DFT results

PBE gives Ca2NH (P-3m1) a crystallographic density D<sub>x</sub> of 2.410 g/cm3, a ⟨d<sub>NN</sub>⟩ of 2.473 Å, a unit-cell parameter a of 3.504 Å, a cell length c of 6.166 Å and an average distance from the H site to its 6 nearest neighbors of 2.710 Å.

PBEsol gives hcp Cu a crystallographic density D<sub>x</sub> of 9.289 g/cm3, a ⟨d<sub>NN</sub>⟩ of 2.512 Å, a unit-cell parameter a of 2.512 Å, a cell length c of 4.156 Å and an average distance from the Cu site to its 12 nearest neighbors of 2.523 Å. Experimentally, Cu (fcc, Fm-3m) has a density of 8.9 g/cm³ (298 K).

r²SCAN+rVV10 predicts that Mo<sub>3</sub>ReTe<sub>8</sub> (No. 25) has a crystallographic density D<sub>x</sub> of 8.039 g/cm3, a ⟨d<sub>NN</sub>⟩ of 2.704 Å, a unit-cell parameter a of 3.497 Å, a cell length b of 14.31 Å, a cell length c of 6.169 Å and an average distance from the Te site to its 3 nearest neighbors of 2.726 Å.

r²SCAN predicts that Sr<sub>2</sub>TiRuO<sub>6</sub> (No. 87) has a crystallographic density D<sub>x</sub> of 5.789 g/cm3, a ⟨d<sub>NN</sub>⟩ of 2.099 Å, a unit-cell parameter a of 5.538 Å, a cell length c of 7.859 Å and an average distance from the Ti site to its 6 nearest neighbors of 1.953 Å.

PBEsol predicts that Ca2Cl3Br (P-6m2) has a crystallographic density D<sub>x</sub> of 2.151 g/cm3, a ⟨d<sub>NN</sub>⟩ of 2.664 Å, a unit-cell parameter a of 4.712 Å, a cell length c of 10.70 Å and an average distance from the Ca site to its 5 nearest neighbors of 2.702 Å.

rev-vdW-DF2 predicts that HfSi7C4Ge4 (P3m1) has a crystallographic density D<sub>x</sub> of 4.891 g/cm3, a ⟨d<sub>NN</sub>⟩ of 2.139 Å, a unit-cell parameter a of 3.048 Å, a cell length c of 30.11 Å and an average distance from the Hf site to its 10 nearest neighbors of 2.952 Å.

PBEsol gives Ge<sub>2</sub>ZrTiO<sub>6</sub> (No. 160) a crystallographic density D<sub>x</sub> of 4.836 g/cm3, a ⟨d<sub>NN</sub>⟩ of 1.945 Å, a unit-cell parameter a of 5.632 Å, a cell length c of 14.26 Å and a min. NN distance for Ti of 1.881 Å.

PBE gives HfV<sub>2</sub>O<sub>6</sub> (No. 21) a crystallographic density D<sub>x</sub> of 3.353 g/cm3, a ⟨d<sub>NN</sub>⟩ of 1.799 Å, a unit-cell parameter a of 5.646 Å, a cell length b of 10.30 Å, a cell length c of 6.411 Å and an average distance from the V site to its 4 nearest neighbors of 1.780 Å.

PBE gives SnSi<sub>2</sub> (No. 164) a crystallographic density D<sub>x</sub> of 3.835 g/cm3, a ⟨d<sub>NN</sub>⟩ of 2.434 Å, a unit-cell parameter a of 4.147 Å, a cell length c of 10.17 Å and an average distance from the Sn site to its 4 nearest neighbors of 2.642 Å.

PBEsol predicts that Li<sub>6</sub>CoCl<sub>8</sub> Suzuki phase has a crystallographic density D<sub>x</sub> of 2.449 g/cm3, a ⟨d<sub>NN</sub>⟩ of 2.477 Å, a unit-cell parameter a of 10.14 Å and an average distance from the Co site to its 6 nearest neighbors of 2.410 Å. As measured, it has a = 10.258 Å (diffraction).

PBEsol predicts that Na<sub>2</sub>Li<sub>2</sub>OS (No. 166) has a crystallographic density D<sub>x</sub> of 1.869 g/cm3, a ⟨d<sub>NN</sub>⟩ of 2.364 Å, a unit-cell parameter a of 4.094 Å, a cell length c of 19.81 Å and an average distance from the S site to its 8 nearest neighbors of 2.610 Å.

r²SCAN gives PbAl<sub>2</sub>SnO<sub>6</sub> (No. 155) a crystallographic density D<sub>x</sub> of 7.415 g/cm3, a ⟨d<sub>NN</sub>⟩ of 1.976 Å, a unit-cell parameter a of 5.291 Å, a cell length c of 13.19 Å and an average distance from the Sn site to its 3 nearest neighbors of 2.036 Å.

PBEsol gives zinc-blende Si<sub>0.5</sub>Ge<sub>0.5</sub> a crystallographic density D<sub>x</sub> of 3.898 g/cm3 and a ⟨d<sub>NN</sub>⟩ of 2.406 Å.

PBE gives Sn<sub>2</sub>CO<sub>6</sub> (No. 21) a crystallographic density D<sub>x</sub> of 3.806 g/cm3, a ⟨d<sub>NN</sub>⟩ of 1.639 Å, a unit-cell parameter a of 5.462 Å, a cell length b of 9.121 Å, a cell length c of 6.051 Å and an average distance from the Sn site to its 4 nearest neighbors of 1.944 Å.

PBEsol predicts that BiF3 (P63/mmc) has a crystallographic density D<sub>x</sub> of 8.636 g/cm3, a unit-cell parameter a of 4.067 Å and a cell length c of 7.142 Å. When BiF3 (phase not stated) is measured, the density is 8.32 g/cm³.

PBE+D3(BJ) gives Au<sub>2</sub>Ga<sub>2</sub>SSe<sub>3</sub> (No. 156) a crystallographic density D<sub>x</sub> of 6.606 g/cm3, a ⟨d<sub>NN</sub>⟩ of 2.453 Å, a unit-cell parameter a of 3.934 Å, a cell length c of 15.05 Å and an average distance from the Au site to its 4 nearest neighbors of 2.530 Å.

PBEsol predicts that Pb<sub>2</sub>CuN<sub>2</sub> (No. 139) has a crystallographic density D<sub>x</sub> of 10.18 g/cm3, a ⟨d<sub>NN</sub>⟩ of 2.043 Å, a unit-cell parameter a of 3.721 Å, a cell length c of 11.92 Å and an average distance from the Cu site to its 2 nearest neighbors of 1.824 Å.

PBE gives Cs2LiFeF6 (P-3m1) a crystallographic density D<sub>x</sub> of 4.018 g/cm3, a ⟨d<sub>NN</sub>⟩ of 2.224 Å, a unit-cell parameter a of 6.376 Å, a cell length c of 5.196 Å and an average distance from the Cs site to its 12 nearest neighbors of 3.286 Å.

PBE predicts that Cs₂IrCl₃I₃ (No. 160) has a crystallographic density D<sub>x</sub> of 4.426 g/cm3, a ⟨d<sub>NN</sub>⟩ of 2.806 Å, a unit-cell parameter a of 7.987 Å and an average distance from the Ir site to its 6 nearest neighbors of 2.527 Å.

r²SCAN gives Ga<sub>3</sub>Te<sub>2</sub>S (No. 156) (P3m1 order with 33% unlike pairs) a crystallographic density D<sub>x</sub> of 6.052 g/cm3 and a ⟨d<sub>NN</sub>⟩ of 2.788 Å.

PBEsol predicts that GeTi<sub>2</sub>O<sub>6</sub> (No. 5) has a crystallographic density D<sub>x</sub> of 2.923 g/cm3, a ⟨d<sub>NN</sub>⟩ of 1.780 Å, a unit-cell parameter a of 9.101 Å, a cell length b of 5.627 Å, a cell length c of 5.880 Å and a β (conventional cell) of 94.10 °.

r²SCAN gives BaH<sub>2</sub> (No. 136) a crystallographic density D<sub>x</sub> of 3.077 g/cm3, a ⟨d<sub>NN</sub>⟩ of 2.628 Å, a unit-cell parameter a of 5.861 Å, a cell length c of 4.378 Å and a min. NN distance for Ba of 2.628 Å. As measured, BaH2 (Pnma) has a density of 4.16 g/cm³.

PBE predicts that Li<sub>3</sub>SrAlTe<sub>4</sub> (No. 215) has a crystallographic density D<sub>x</sub> of 3.738 g/cm3, a ⟨d<sub>NN</sub>⟩ of 2.791 Å, a unit-cell parameter a of 6.595 Å and an average distance from the Al site to its 4 nearest neighbors of 2.656 Å.

PBE gives TaSbSe<sub>5</sub> (No. 107) a crystallographic density D<sub>x</sub> of 3.522 g/cm3, a ⟨d<sub>NN</sub>⟩ of 2.510 Å, a unit-cell parameter a of 6.609 Å, a cell length c of 15.06 Å and an average distance from the Se site to its 2 nearest neighbors of 2.663 Å.

PBEsol predicts that Y2Mn2O7 (Fd-3m) (-2.25% uniaxial strain along [001]) has a crystallographic density D<sub>x</sub> of 5.600 g/cm3, a ⟨d<sub>NN</sub>⟩ of 1.961 Å, a shortest bond length from O to its first coordination sphere of 1.895 Å, a maximum distance from O to its first-shell neighbors of 2.127 Å and an average Poisson strain of 0.663 %.

PBE predicts that FeNiGe2O6 (R-3) (remark: not the ground state) has a crystallographic density D<sub>x</sub> of 5.243 g/cm3, a ⟨d<sub>NN</sub>⟩ of 1.928 Å, a unit-cell parameter a of 5.056 Å and an average distance from the Ge site to its 3 nearest neighbors of 1.880 Å.

PBEsol gives MnFe<sub>2</sub>Pd<sub>4</sub>Pt<sub>5</sub> (No. 25) a crystallographic density D<sub>x</sub> of 15.21 g/cm3, a ⟨d<sub>NN</sub>⟩ of 2.704 Å, a unit-cell parameter a of 3.850 Å, a cell length b of 3.851 Å, a cell length c of 11.54 Å and an average distance from the Pt site to its 12 nearest neighbors of 2.721 Å.

PBEsol predicts that Pt<sub>9</sub>Al<sub>2</sub>Ge (No. 164) has a crystallographic density D<sub>x</sub> of 17.77 g/cm3, a ⟨d<sub>NN</sub>⟩ of 2.731 Å, a unit-cell parameter a of 5.492 Å, a cell length c of 6.733 Å and an average distance from the Pt site to its 12 nearest neighbors of 2.747 Å.

PBEsol gives RhNi<sub>2</sub>Cu<sub>2</sub> (No. 139) a crystallographic density D<sub>x</sub> of 10.05 g/cm3, a ⟨d<sub>NN</sub>⟩ of 2.469 Å, a unit-cell parameter a of 2.550 Å, a cell length c of 17.66 Å and an average distance from the Rh site to its 12 nearest neighbors of 2.596 Å.

PBEsol predicts that PtNi (No. 59) has a crystallographic density D<sub>x</sub> of 16.30 g/cm3, a ⟨d<sub>NN</sub>⟩ of 2.511 Å, a unit-cell parameter a of 2.671 Å, a cell length b of 3.688 Å, a cell length c of 5.250 Å and an average distance from the Pt site to its 12 nearest neighbors of 2.656 Å.

PBEsol predicts that In5AlN6 (Cm) has a crystallographic density D<sub>x</sub> of 6.543 g/cm3, a ⟨d<sub>NN</sub>⟩ of 2.061 Å, a unit-cell parameter a of 12.72 Å, a cell length b of 3.449 Å, a cell length c of 8.199 Å and a β (conventional cell) of 104.9 °.

r²SCAN gives MoB<sub>2</sub> (No. 194) a crystallographic density D<sub>x</sub> of 6.820 g/cm3, a ⟨d<sub>NN</sub>⟩ of 1.948 Å, a unit-cell parameter a of 2.925 Å, a cell length c of 7.729 Å and an average distance from the Mo site to its 8 nearest neighbors of 2.316 Å. When MoB2 (AlB2 type, P6/mmm) is measured, the density is 7780 kg/m³.